* PdSn<sub>3</sub> (Cmce): r2SCAN distance from Pd to its farthest first-shell neighbor 2.954 Å
* Cd<sub>6</sub>HgTe<sub>7</sub> (R3m): PET-OMAD-S+D3(BJ) (machine-learned potential) volume 33.0 A^3/atom
* fcc Co, uudd state: GW (G₀W₀@PBEsol) D(E) averaged from about 0.4 eV below to about 0.4 eV above E<sub>F</sub> 2.323 states/eV per atom
* InO<sub>4</sub>V-III: DD-RSH-CAM theoretical E<sub>g</sub> (direct) 6.571 eV
* Sr4ZnCdPb4O2S12 (P-4): HSE06 theoretical band gap E<sub>g</sub> 1.96 eV
* FeO<sub>6</sub>Pb<sub>2</sub>Ti (Fm-3m): HSEsol maximum local spin moment 1.725 μB
* Mn<sub>3</sub>Pt (Pm-3n): SevenNet-l3i5 (machine-learned potential) ΔE<sub>f</sub> -0.14 eV/atom
* Sn2SeTe (Cm): r2SCAN+rVV10 shortest Te–neighbor distance in the first coordination shell 2.974 Å, distance from Te to its farthest first-shell neighbor 3.379 Å
* Al<sub>3</sub>GaHf<sub>2</sub> (R-3m): HSE06 theoretical band gap E<sub>g</sub> 0.00 eV
* cubic perovskite NbO<sub>3</sub>Sr, -1% (001) biaxial strain: r2SCAN volume 13.0 A^3/atom; vs measured: unstrained NbO3Sr (Pnma): volume 13.07 Å³/atom (diffraction)
* MnSe<sub>4</sub>Sn (P2/m), parallel spins: HSE06 net spin moment 0.49 μB/atom
* Al<sub>2</sub>Ba<sub>3</sub>O<sub>6</sub> (I4/mmm): r2SCAN CBM effective mass 1.04 m₀